Compound & Space group & Theory & Calculated min. direct gap [eV] & Calculated energy gap including spin-orbit interaction [eV] & experiment \\
\hline
Mo1 O4 Zn1 & P$\bar{1}$ & HSE06 & 5.17 & 5.10 & optical gap = 3.96 eV (roughly, as the cut-off of a 2 mm thickness, at an unstated temperature, by optical transmission, on a single crystal) \\